BiCuS3Sr [Cmcm, #63], V_Bi× defect, 36-atom host supercell; r2SCAN; calculated widest gap near the Fermi level: 1.510 eV; calculated gap between filled and empty levels: 0.049 eV
BaSiP2O8 [C2/m], Sb substituting for P, 1 in 8; vdW-DF2; calculated widest gap near the Fermi level: 3.792 eV; calculated gap between filled and empty levels: 3.792 eV
CsNbO8P2 [C2/m, #12], S_O defect (site 3 of 3), 1 out of 24; optB88-vdW; calculated widest gap near the Fermi level: 1.962 eV; calculated gap between filled and empty levels: 1.962 eV
S2Sn [Fd-3m, #227]; PBEsol; calculated widest gap near the Fermi level: 1.063 eV; calculated gap between filled and empty levels: 1.063 eV; vs experimental value: S2Sn (P-3m1): band gap 2.31 eV
Co3CrMg2S8 [R-3m, #166]; MS-B86bl (remark: not the ground state); calculated widest gap near the Fermi level: 1.139 eV; calculated gap between filled and empty levels: 1.139 eV
Cd3S2Te [Cm]; HISS; calculated widest gap near the Fermi level: 1.881 eV; calculated gap between filled and empty levels: 1.881 eV
Cd3MgO8Sn2 [Imm2, #44]; r2SCAN+D3(BJ)-ATM; calculated widest gap near the Fermi level: 1.321 eV; calculated gap between filled and empty levels: 1.321 eV
As6Ga7InP2 [Cmm2, #35], In_Ga× defect (site 1 of 5), 32-atom host supercell; HSE06; calculated widest gap near the Fermi level: 1.465 eV; calculated gap between filled and empty levels: 1.465 eV
B5H3O11Sr2 [C2, #5]; AM05; calculated widest gap near the Fermi level: 5.603 eV; calculated gap between filled and empty levels: 5.603 eV
AgBaFSe [P4/nmm, #129]; HSE06; calculated widest gap near the Fermi level: 2.245 eV; calculated gap between filled and empty levels: 2.245 eV
post-perovskite MgO3Si; DD-r2SCANH; calculated widest gap near the Fermi level: 8.864 eV; calculated gap between filled and empty levels: 8.864 eV; vs experimental value: MgO3Si (enstatite, Pbca): band gap 8.8 eV (300 K, normal-incidence specular reflectance)
SiN2 [Pa-3], Sn substituting for Si, 1 in 16; DSH; calculated widest gap near the Fermi level: 6.979 eV; calculated gap between filled and empty levels: 6.979 eV
As2Cu3K2Rb [R-3m, #166], V_Rb× defect, 32-atom host supercell; mBEEF; calculated widest gap near the Fermi level: 1.395 eV; calculated gap between filled and empty levels: 0.000 eV
As2Cs4Zn [R-3m, #166]; HSE06; calculated widest gap near the Fermi level: 1.321 eV; calculated gap between filled and empty levels: 1.321 eV
As2ClCu2F9 [P1, #1], intermediate pair configuration; r2SCANh (remark: not the ground state; doubtful); calculated widest gap near the Fermi level: 2.678 eV
Cu3PS2Se2 [Pmn2_1, #31], Bi_Se defect (site 1 of 2), 1 out of 8; TASK; calculated widest gap near the Fermi level: 0.226 eV; calculated gap between filled and empty levels: 0.226 eV
Cl4K2RbTl [P2/m, #10], S_Cl defect (next to 3 K, 1 Rb and 2 Tl), 1 out of 16; PBEsol; calculated widest gap near the Fermi level: 3.029 eV; calculated gap between filled and empty levels: 0.176 eV
CdMgSSe [Cm, #8], Se_S× defect (next to 2 Cd and 2 Mg), 36-atom host supercell; PBEsol; calculated widest gap near the Fermi level: 1.576 eV; calculated gap between filled and empty levels: 1.576 eV
Mg3MnN3 [P-3, #147], V_N× defect, 42-atom host supercell; PBEsol; calculated widest gap near the Fermi level: 0.219 eV; calculated gap between filled and empty levels: 0.219 eV
AlGaInSb3 [P2, #3], Cd_Ga defect, 1 out of 4; HSE06; calculated widest gap near the Fermi level: 0.649 eV; calculated gap between filled and empty levels: 0.000 eV
Hf2S5SeSn, two-dimensional crystal; HSE06; calculated widest gap near the Fermi level: 1.614 eV; calculated gap between filled and empty levels: 1.614 eV
CGe2Si13 [Cm, #8]; HSE06; calculated widest gap near the Fermi level: 0.536 eV; calculated gap between filled and empty levels: 0.536 eV
VPtSe4, sheet; HSE06; calculated widest gap near the Fermi level: 1.091 eV; calculated gap between filled and empty levels: 1.091 eV; largest spin moment on one atom: 1.287 μB
Hf2Se6Sn [C2/m, #12], V_Se× defect (next to 3 Hf), 27-atom host supercell; r2SCAN+D3(BJ)-ATM; calculated widest gap near the Fermi level: 0.556 eV; calculated gap between filled and empty levels: 0.000 eV
TlSe-type STl; mBJ; calculated widest gap near the Fermi level: 1.161 eV; calculated gap between filled and empty levels: 1.161 eV; vs experimental value: band gap 0.96 eV (single crystal, thermal gap from intrinsic conductivity normal to the cleavage plane)
S3Sc2 [R-3c, #167], In_Sc defect, 1 out of 16; HSE06; calculated widest gap near the Fermi level: 2.390 eV; calculated gap between filled and empty levels: 2.390 eV; vs experimental value: undoped S3Sc2 (Fddd): band gap 2.8 eV
Al2Ga3N6Sc [R3, #146], Ga_i× defect, 48-atom host supercell; LDA (remark: doubtful); calculated widest gap near the Fermi level: 1.280 eV
Co2F6Pb [P-31m, #162], Pb_i× defect, 27-atom host supercell; r2SCAN (remark: doubtful: the result may owe much to the strain of another method's geometry); calculated widest gap near the Fermi level: 0.800 eV; calculated gap between filled and empty levels: 0.326 eV
MgS3Te3Zn5 [P3m1, #156], Zn_Te× defect (site 1 of 3), 36-atom host supercell; HSE06; calculated widest gap near the Fermi level: 0.470 eV; calculated gap between filled and empty levels: 0.470 eV
Al3InN6Sc2 [P-3m1, #164]; SCAN; calculated widest gap near the Fermi level: 1.620 eV; calculated gap between filled and empty levels: 1.620 eV
Cl11N3P4 [R3, #146]; r2SCAN+rVV10; calculated widest gap near the Fermi level: 3.260 eV; calculated gap between filled and empty levels: 3.260 eV
Bi2O5Si [Cmc2_1, #36], Sb_Si defect, 1 out of 4; GW (G0W0@HSE06) (remark: doubtful); calculated widest gap near the Fermi level: 2.019 eV